Simulation summary

compound, space group, system, theory, result, experimental value
ilmenite-type MnNiO₃, -, -, HSE06 hybrid DFT, calculated E_gap 3.40 eV, "MnNiO3 (rhombohedral, R-3): band gap = 2.2 eV (nanostructure, UV-visible absorption)"
Rh2Ni3, I4/mmm, -, r2SCAN+rVV10, density of states N(E) averaged over approximately EF ± 0.2 eV 0.951 states/eV per atom; spin polarisation in the vicinity of the Fermi level -57.07 %; maximum atom-resolved spin moment 0.938 Bohr magnetons, -
ZrAgInAl, Pmmm, on the lattice of ZrZnInAl, HSE06 hybrid DFT, calculated E_gap 0.00 eV, -
rhombohedral CaCd₂Zn₂Te₅, R3m, -, HSE06 hybrid DFT, volume 34.3 Å³/atom, -
tetragonal La₂Mn₂O₃Se₂, I4/mmm, -, r2SCAN meta-GGA, magnetization M 0.00 μB/atom, -
Cs3TaS4, I-43m, on the lattice of Tl3TaS4, DD-RSH-CAM, calculated E_gap 4.50 eV, -
rhombohedral Na₃PS₃, R3m, -, evGW0@r2SCAN, calculated E_gap 4.35 eV, -
rhombohedral CaIn₂SnO₆, R3, -, MS-PBEl, average electron effective mass 0.25 m₀, -